Computed values

- BaPt5 (P6/mmm): PBEsol + spin-orbit coupling ρ$_{a}$(300 K) 30 uOhm cm, ρ (I ∥ c) at 300 K 21 uOhm cm
- orthorhombic MnFe$_{5}$Al$_{6}$ intermetallic (Cmmm, orthorhombic): GGA-PBEsol ρ$_{a}$(300 K) 50 uOhm cm, ρ (I ∥ b) at 300 K 54 uOhm cm, ρ (I ∥ c) at 300 K 32 uOhm cm
- cubic EuZn intermetallic (Pm$\bar{3}$m, cubic): GGA-PBEsol ρ$_{a}$(300 K) 20 uOhm cm, ρ (I ∥ b) at 300 K 25 uOhm cm, ρ (I ∥ c) at 300 K 25 uOhm cm
- hexagonal BaIr$_{2}$In$_{9}$ intermetallic (P6/mmm, hexagonal): r²SCAN ρ$_{a}$(300 K) 43 uOhm cm, ρ (I ∥ c) at 300 K 23 uOhm cm
- orthorhombic Sc$_{6}$Ru$_{5}$Si (scandium ruthenium silicide) (Cmmm, orthorhombic): r²SCAN ρ$_{a}$(300 K) 14 uOhm cm, ρ (I ∥ b) at 300 K 17 uOhm cm, ρ (I ∥ c) at 300 K 9.1 uOhm cm
- hexagonal LaPdTl intermetallic (P$\bar{6}$2m, hexagonal): PBEsol + spin-orbit coupling ρ$_{a}$(300 K) 100 uOhm cm, ρ (I ∥ c) at 300 K 56 uOhm cm
- rhombohedral ZrTiN$_{2}$ (zirconium titanium nitride) (R$\bar{3}$m, rhombohedral): r²SCAN ρ$_{a}$(300 K) 20 uOhm cm, ρ (I ∥ c) at 300 K 19 uOhm cm
- Cu3Au-type MnZn$_{3}$: GGA-PBEsol ρ$_{a}$(300 K) 16 uOhm cm, ρ (I ∥ b) at 300 K 16 uOhm cm, ρ (I ∥ c) at 300 K 16 uOhm cm
- hexagonal La$_{3}$Pt$_{2}$CuIn$_{3}$ intermetallic (P$\bar{6}$2m, hexagonal): PBEsol + spin-orbit coupling ρ$_{a}$(300 K) 85 uOhm cm, ρ (I ∥ c) at 300 K 21 uOhm cm
- Np (Pnma): PBEsol + spin-orbit coupling ρ$_{a}$(300 K) 100 uOhm cm, ρ (I ∥ b) at 300 K 100 uOhm cm, ρ (I ∥ c) at 300 K 90 uOhm cm [experiment: resistivity = 122 μΩ cm (295 K, handbook value), resistivity = 122 μΩ cm (295 K)]
- LaIrAs (I41md): PBEsol + spin-orbit coupling ρ$_{a}$(300 K) 130 uOhm cm, ρ (I ∥ c) at 300 K 130 uOhm cm
- NdPd2Si (Pnma): r²SCAN ρ$_{a}$(300 K) 82 uOhm cm, ρ (I ∥ b) at 300 K 75 uOhm cm, ρ (I ∥ c) at 300 K 180 uOhm cm
- tetragonal Zr$_{2}$Sb (zirconium antimonide) (I4/mmm, tetragonal): PBEsol + spin-orbit coupling ρ$_{a}$(300 K) 40 uOhm cm, ρ (I ∥ c) at 300 K 85 uOhm cm
- orthorhombic W$_{2}$NiB$_{2}$ (tungsten nickel boride) (Immm, orthorhombic): r²SCAN ρ$_{a}$(300 K) 23 uOhm cm, ρ (I ∥ b) at 300 K 22 uOhm cm, ρ (I ∥ c) at 300 K 26 uOhm cm
- YMg2ZrAu4 (P4/mmm): PBEsol + spin-orbit coupling ρ$_{a}$(300 K) 39 uOhm cm, ρ (I ∥ c) at 300 K 36 uOhm cm
- tetragonal GdScGe (gadolinium scandium germanide) (I4/mmm, tetragonal): GGA-PBEsol ρ$_{a}$(300 K) 56 uOhm cm, ρ (I ∥ c) at 300 K 240 uOhm cm
- hexagonal HfMoAs (hafnium molybdenum arsenide) (P$\bar{6}$2m, hexagonal): PBEsol + spin-orbit coupling ρ$_{a}$(300 K) 120 uOhm cm, ρ (I ∥ c) at 300 K 33 uOhm cm
- tetragonal Ca$_{2}$Pt$_{4}$P$_{3}$ (calcium platinum phosphide) (I$\bar{4}$m2, tetragonal): PBEsol + spin-orbit coupling (remark: Its bands change steeply within kT of the Fermi level, as in a semimetal, so the values depend strongly on where the functional puts the bands' edges) ρ$_{a}$(300 K) 310 uOhm cm, ρ (I ∥ c) at 300 K 890 uOhm cm
- Ba2Ga7Sn (P-4m2): PBEsol + spin-orbit coupling ρ$_{a}$(300 K) 14 uOhm cm, ρ (I ∥ c) at 300 K 71 uOhm cm
- Rh3Te8 (R-3): PBEsol + spin-orbit coupling ρ$_{a}$(300 K) 53 uOhm cm, ρ (I ∥ c) at 300 K 160 uOhm cm
- Nb7Ru6B8 (P6/m): r²SCAN ρ$_{a}$(300 K) 160 uOhm cm, ρ (I ∥ c) at 300 K 38 uOhm cm
- tetragonal SmAuSb$_{2}$ (samarium gold antimonide) (P4/nmm, tetragonal): r²SCAN ρ$_{a}$(300 K) 20 uOhm cm, ρ (I ∥ c) at 300 K 92 uOhm cm
- WGe2 (I4/mmm): PBEsol + spin-orbit coupling ρ$_{a}$(300 K) 46 uOhm cm, ρ (I ∥ c) at 300 K 24 uOhm cm
- tetragonal PrZn$_{2}$Al$_{2}$ intermetallic (I4/mmm, tetragonal): r²SCAN ρ$_{a}$(300 K) 11 uOhm cm, ρ (I ∥ c) at 300 K 22 uOhm cm
- tetragonal CoPt$_{5}$ intermetallic (P4/mmm, tetragonal): GGA-PBEsol ρ$_{a}$(300 K) 11 uOhm cm, ρ (I ∥ c) at 300 K 16 uOhm cm
- SrCu2Si2 (I4/mmm): r²SCAN ρ$_{a}$(300 K) 12 uOhm cm, ρ (I ∥ c) at 300 K 7.8 uOhm cm
- 1T-tantalum carbosulfide: PBEsol + spin-orbit coupling ρ$_{a}$(300 K) 32 uOhm cm, ρ (I ∥ c) at 300 K 570 uOhm cm
- orthorhombic Sc$_{5}$MgZn$_{6}$ intermetallic (Immm, orthorhombic): r²SCAN ρ$_{a}$(300 K) 30 uOhm cm, ρ (I ∥ b) at 300 K 45 uOhm cm, ρ (I ∥ c) at 300 K 29 uOhm cm
- tetragonal SrMgIr$_{2}$Si (strontium magnesium iridium silicide) (P4/nmm, tetragonal): PBEsol + spin-orbit coupling ρ$_{a}$(300 K) 31 uOhm cm, ρ (I ∥ c) at 300 K 9.9 uOhm cm
- hexagonal PrRhIn intermetallic (P$\bar{6}$2m, hexagonal): r²SCAN ρ$_{a}$(300 K) 92 uOhm cm, ρ (I ∥ c) at 300 K 49 uOhm cm
- Sn4P3 (R-3m): PBEsol + spin-orbit coupling ρ$_{a}$(300 K) 15 uOhm cm, ρ (I ∥ c) at 300 K 35 uOhm cm
- tetragonal Zr$_{2}$Ir intermetallic (I4/mcm, tetragonal): PBEsol + spin-orbit coupling ρ$_{a}$(300 K) 190 uOhm cm, ρ (I ∥ c) at 300 K 160 uOhm cm